r²SCAN+U predicts that CrO (chromium(II) oxide) in P4₂/mmc has a volume per atom of 12 Å3/atom.
DFT (r2SCAN) gives SrCu₂Sn₂Bi₄ in Cmmm a formation energy from the elements of -0.1 eV atom⁻¹.
DFT (r2SCAN) predicts that GdCd4O(BO3)3 in Cm has a density of 6.13 g/cm³, a decomposition energy ΔEd (compound minus competing phases) of 6 meV per atom and an E_coh per atom of 5.30 eV atom⁻¹.
DFT (r2SCAN) predicts that the (103) surface of Mn2RuAl2Ge in P4/mmm has a workfunction of 4.4 eV.
DFT (r2SCAN) gives NiPd₃ in Pm3̄m a B0 of 187 GPa.
r²SCAN+rVV10 predicts that BiGeRuO₇ in P1 has a net spin moment of 0.0 μB per atom.
hybrid DFT (HSE06) gives α-manganese telluride a calculated minimum vertical gap between the valence and conduction bands of 2.15 eV. Measurements on MnTe (P63/mmc) find a smallest direct gap of 1.3 eV (NiAs type, approximate).
DFT (r2SCAN) predicts that Ni₄Pd₁₁ZnSe₂ in Pmmm (remark: the magnetic order is undecided) has a largest atomic magnetic moment of 1.04 μB, a Js of 0.00 T, a magnitude of the spin polarization at the Fermi level of 0.00 % and an energy gain of the FM state over the most stable alternative spin configuration of -1 meV per magnetic atom.
DFT (r2SCAN) gives Hf₃BN₅ in P2/m a formation energy from the elements of -1.7 eV atom⁻¹.
DFT (r2SCAN) predicts that RuSi₃ in P1 has a density of 4.94 g/cm³ and a decomposition energy ΔEd (compound minus competing phases) of 91 meV per atom.
r²SCAN+U gives Fe₂WO₆ in Cc a volume per atom of 12 Å3/atom. In experiments on Fe2WO6 (Pbcn), the volume is 10.59 Å³/atom (diffraction).
r²SCAN+U gives Cu₅Al₃F₂₄ in P2/m a formation energy from the elements of -2.4 eV atom⁻¹.
DFT (r2SCAN) gives LiMnN in P4/nmm a largest atomic magnetic moment of 3.37 μB and a Js of 0.00 T.
r²SCAN+rVV10 predicts that Ta₂SiO₇ in C2 has a density of 6.91 g/cm³, a decomposition energy ΔEd (compound minus competing phases) of 11 meV per atom and an E_coh per atom of 7.24 eV atom⁻¹.
r²SCAN+rVV10 gives TaFe₂As₃ in P6̄m2 a density of 8.70 g/cm³, an E_coh per atom of 4.59 eV atom⁻¹ and a N(EF) of 0.54 per eV per atom.
r²SCAN+rVV10 gives NaMgPS₄ in I4̄ a formation energy from the elements of -0.9 eV atom⁻¹.